## osbornite (NTi)
DFT-PBE results
volume: 9.6 Å³ per atom
measured: volume 9.51 Å³/atom (diffraction)